Calculated properties

Ta2W3Mo2, (10-11) film, about 11 Å thick (on the ordered crystal's own axes), with Nb for the outermost Ta by DFT (PBEsol) -> computed band-gap energy 0.00 eV
orthorhombic InAlS3 (No. 36), isolated sheet, 2 monolayers by HISS -> computed band-gap energy 3.76 eV
Sr2TeBr2 (R-3m), sheet, 3 layers by r2SCAN+D3(BJ) -> computed band-gap energy 3.27 eV
orthorhombic CdHg2SeTe2 (No. 36), (100)-oriented surface, 20.2 Å thick film by HSE06 hybrid DFT -> computed band-gap energy 1.07 eV
trigonal K2Pb2Ge2O7 (No. 147) by MS0 -> computed band-gap energy 3.36 eV
orthorhombic MgIn3Sn2 (No. 65), (010)-oriented surface, 7.1 Å thick film by HISS -> computed band-gap energy 0.00 eV
trigonal AsP (No. 156), isolated sheet, 2 monolayers by DFT-LDA -> computed band-gap energy 0.65 eV; vs experiment: bulk P0.5As0.5 (alloy, Cmce): band gap = 0.26 eV (absorption edge from polarised infrared reflection)
ZrNb2C2, (100) film, about 10 Å thick (on the ordered crystal's own axes) by HISS -> computed band-gap energy 0.00 eV
CdZnO2 (Pna21), (100) surface, 14.7 Å film by HISS -> computed band-gap energy 2.43 eV
rock-salt scandium monoarsenide (No. 225), (001)-oriented surface, 10.8 Å thick film by HSE06 hybrid DFT -> computed band-gap energy 0.00 eV; vs experiment: bulk ScAs (Fm-3m): band gap = 0 eV (metallic, no gap)
rhombohedral InAu2Sb (No. 166), (11-20)-oriented surface, 10.4 Å thick film by HSE12s -> computed band-gap energy 0.00 eV
monoclinic TaNbO5 (No. 11) by SCAN -> computed band-gap energy 2.57 eV
rhombohedral copper disulphide (CuS2) (No. 166), (10-10)-oriented surface, 8.4 Å thick film by HSE06 hybrid DFT -> computed band-gap energy 0.00 eV; vs experiment: bulk CuS2 (Pa-3): band gap = 0 eV (a metal, no gap)
monoclinic PtSn2Nb2S10 (No. 8) by HISS -> computed band-gap energy 0.48 eV
CaAgSb (Pnma) by HSE12 -> computed band-gap energy 0.53 eV
Hf2NiGeSi, (010) surface slab, ~8 Å thick, indexed on the ordered crystal's axes, outermost Ge replaced by V by DFT (PBEsol) -> computed band-gap energy 0.00 eV